Calculations on TaBiPb$_2$O$_6$ (space group Pmm2) with rev-vdW-DF2 yield a density ρ of 8.816 g/cm^3, an average nearest-neighbor distance of 2.095 angstrom, an a-axis lattice constant of 3.942 angstrom, a lattice constant b of 7.974 angstrom, a c-axis length of 5.395 angstrom and a mean bond length between the Bi site and its 5 nearest neighbours of 2.288 angstrom. With rVV10, we obtain for AlB$_2$N$_2$As (space group Cm) a density ρ of 2.892 g/cm^3, an average nearest-neighbor distance of 1.618 angstrom, an a-axis lattice constant of 5.341 angstrom, a lattice constant b of 7.423 angstrom, a c-axis length of 4.953 angstrom and a ∠(a, c) of the conventional cell of 117.6 °. Calculations on RuIrTi$_2$Si$_4$ (space group Pm) with DFT-PBEsol yield a density ρ of 7.548 g/cm^3, an average nearest-neighbor distance of 2.409 angstrom, an a-axis lattice constant of 4.695 angstrom, a lattice constant b of 3.863 angstrom, a c-axis length of 6.086 angstrom and a ∠(a, c) of the conventional cell of 92.33 °. With DFT-PBEsol, we obtain for manganese bismuthide (space group Cmcm) a density ρ of 10.08 g/cm^3, an average nearest-neighbor distance of 2.815 angstrom, an a-axis lattice constant of 4.221 angstrom, a lattice constant b of 7.318 angstrom, a c-axis length of 5.629 angstrom and a mean bond length between the Bi site and its 8 nearest neighbours of 3.042 angstrom. Measurements on MnBi (hexagonal, P63/mmc) find a density of 8.8 g/cm³. With DFT-PBE, we obtain for AlBN$_2$ (space group P$\bar{4}$m2) a density ρ of 3.335 g/cm^3, an average nearest-neighbor distance of 1.702 angstrom, an a-axis lattice constant of 2.813 angstrom, a c-axis length of 4.142 angstrom and a mean bond length between the B site and its 4 nearest neighbours of 1.653 angstrom. Calculations on CoPt$_2$TiSi$_4$ (space group Pm) with DFT-PBE yield a density ρ of 8.643 g/cm^3, an average nearest-neighbor distance of 2.403 angstrom, an a-axis lattice constant of 5.455 angstrom, a lattice constant b of 3.489 angstrom, a c-axis length of 6.151 angstrom and a ∠(a, c) of the conventional cell of 90.16 °. Calculations on PtCdF$_6$ (space group R$\bar{3}$) with DFT-PBE yield a density ρ of 5.816 g/cm^3, an average nearest-neighbor distance of 2.004 angstrom, an a-axis lattice constant of 5.329 angstrom, a c-axis length of 14.68 angstrom and a mean bond length between the Cd site and its 6 nearest neighbours of 2.269 angstrom. When it is measured, the density is 6.28 g/cm³ (LiSbF6 type, powder) and a = 5.116 Å (single crystal, X-ray diffraction). With DFT-PBEsol, we obtain for ZrRu$_2$PbO$_6$ (space group P4/mmm) a density ρ of 8.555 g/cm^3, an average nearest-neighbor distance of 2.085 angstrom, an a-axis lattice constant of 3.824 angstrom, a c-axis length of 7.918 angstrom and a mean bond length between the Zr site and its 12 nearest neighbours of 2.517 angstrom. Calculations on NiCoIn (space group P3m1) with DFT-PBEsol yield a density ρ of 9.595 g/cm^3, an average nearest-neighbor distance of 2.520 angstrom, an a-axis lattice constant of 4.184 angstrom, a c-axis length of 5.307 angstrom and a mean bond length between the Co site and its 14 nearest neighbours of 2.749 angstrom. With DFT-PBEsol, we obtain for CaF2-type nickel disilicide (uniaxial strain ∥ [110]: -1%) a density ρ of 4.888 g/cm^3, an average nearest-neighbor distance of 2.328 angstrom, a minimum first-shell distance around Si of 2.328 angstrom, a longest Si–neighbour distance in the first coordination sphere of 2.335 angstrom and a mean transverse normal strain of 0.353 %. As measured, unstrained NiSi2 (cubic, Fm-3m) has a density of 4.83 g/cm³ (298 K). Calculations on Pb2SnTiO6 (space group Pmm2) with DFT-r2SCAN yield a density ρ of 8.480 g/cm^3, an average nearest-neighbor distance of 2.055 angstrom, an a-axis lattice constant of 4.013 angstrom, a lattice constant b of 7.968 angstrom, a c-axis length of 4.146 angstrom and a mean bond length between the Pb site and its 12 nearest neighbours of 2.885 angstrom. Calculations on MgSnBi2 (space group R3m) with DFT-PBEsol yield a density ρ of 7.594 g/cm^3, an average nearest-neighbor distance of 3.062 angstrom, an a-axis lattice constant of 4.610 angstrom, a c-axis length of 20.00 angstrom and a mean bond length between the Mg site and its 4 nearest neighbours of 3.063 angstrom. With DFT-PBEsol, we obtain for ZnSe (space group R3m) a density ρ of 5.364 g/cm^3, an average nearest-neighbor distance of 2.438 angstrom, an a-axis lattice constant of 3.981 angstrom, a c-axis length of 58.62 angstrom and a mean bond length between the Se site and its 4 nearest neighbours of 2.439 angstrom. As measured, ZnSe (cubic, F-43m) has a density of 5.3 g/cm³. With DFT-PBE, we obtain for MnNiSb (space group I$\bar{4}$m2) (remark: not the ground state) a density ρ of 7.503 g/cm^3, an average nearest-neighbor distance of 2.567 angstrom, an a-axis lattice constant of 4.208 angstrom, a c-axis length of 5.884 angstrom and a mean bond length between the Ni site and its 8 nearest neighbours of 2.567 angstrom. When MnNiSb (C1_b half-Heusler, F-43m) is measured, the density is 7530 kg/m³. Calculations on Cd$_4$MgO$_5$ (space group R3m) with DFT-PBE yield a density ρ of 5.730 g/cm^3, an average nearest-neighbor distance of 2.154 angstrom, an a-axis lattice constant of 3.547 angstrom, a c-axis length of 44.21 angstrom and a mean bond length between the Cd site and its 4 nearest neighbours of 2.215 angstrom. With DFT-r2SCAN, we obtain for PbCuAg$_2$ (space group Pmn2$_1$) a density ρ of 10.81 g/cm^3, an average nearest-neighbor distance of 2.821 angstrom, an a-axis lattice constant of 4.618 angstrom, a c-axis length of 5.981 angstrom and a mean bond length between the Pb site and its 12 nearest neighbours of 3.029 angstrom. With DFT-PBE, we obtain for GaSc$_2$YN$_4$ (space group R3m) a density ρ of 5.325 g/cm^3, an average nearest-neighbor distance of 2.259 angstrom, an a-axis lattice constant of 3.248 angstrom, a c-axis length of 31.18 angstrom and a mean bond length between the Ga site and its 6 nearest neighbours of 2.219 angstrom. With DFT-r2SCAN, we obtain for Ca$_6$Sb$_3$Br$_2$Cl (space group P31m) a density ρ of 3.108 g/cm^3, an average nearest-neighbor distance of 2.962 angstrom, an a-axis lattice constant of 8.076 angstrom, a c-axis length of 7.575 angstrom and a mean bond length between the Sb site and its 6 nearest neighbours of 3.102 angstrom. With DFT-PBE, we obtain for NiPtCuAl (space group F-43m) a density ρ of 10.86 g/cm^3, an average nearest-neighbor distance of 2.576 angstrom, an a-axis lattice constant of 5.949 angstrom and a mean bond length between the Pt site and its 8 nearest neighbours of 2.576 angstrom. Calculations on TaPb$_2$LaO$_6$ (space group R3) (R3 ordering, 64% unlike pairs) with DFT-PBE yield a density ρ of 8.527 g/cm^3 and an average nearest-neighbor distance of 2.151 angstrom. With DFT-PBE, we obtain for Ga$_3$As$_2$Bi (space group I$\bar{4}$m2) a density ρ of 5.878 g/cm^3, an average nearest-neighbor distance of 2.562 angstrom, an a-axis lattice constant of 4.230 angstrom, a c-axis length of 17.93 angstrom and a mean bond length between the Bi site and its 4 nearest neighbours of 2.714 angstrom. Calculations on GST-124 (space group I$\bar{4}$m2) with DFT-PBEsol yield a density ρ of 6.386 g/cm^3, an average nearest-neighbor distance of 2.968 angstrom, an a-axis lattice constant of 6.017 angstrom, a c-axis length of 11.87 angstrom and a mean bond length between the Sb site and its 6 nearest neighbours of 3.017 angstrom. Experiment gives GeSb2Te4 (stable, layered, R-3m) a density of 6.467 g/cm³ (calculated from lattice parameters). Calculations on AlSc$_2$N$_3$ (space group R3) with DFT-PBEsol yield a density ρ of 3.605 g/cm^3, an average nearest-neighbor distance of 2.007 angstrom, an a-axis lattice constant of 6.146 angstrom and a mean bond length between the Sc site and its 4 nearest neighbours of 2.109 angstrom. With DFT-r2SCAN, we obtain for YHf2TaO8 (space group I-4) a density ρ of 9.076 g/cm^3, an average nearest-neighbor distance of 1.997 angstrom, an a-axis lattice constant of 5.132 angstrom, a c-axis length of 10.49 angstrom and a mean bond length between the Y site and its 8 nearest neighbours of 2.324 angstrom.